crystal  symmetry  system  functional  volume [Å³/atom]  measured
rhombohedral CaCl6Li2Pb  R3, No. 146  uniaxial [0001] strain of +3%  GGA-PBEsol  23.7  -
monoclinic indium(II) selenide  C2/m, No. 12  under biaxial strain of -0.5% in the (100) plane  HSE06+D3  28.0  -
antiperovskite Sc3InN  Pm-3m  at 4.5 GPa  r²SCAN  17.1  Sc3InN (Pm-3m) at ambient pressure: volume 17.60 Å³/atom (diffraction)
orthorhombic CZGeS  Ama2, No. 40  under biaxial strain of -0.75% in the (100) plane  GGA-PBEsol  18.4  -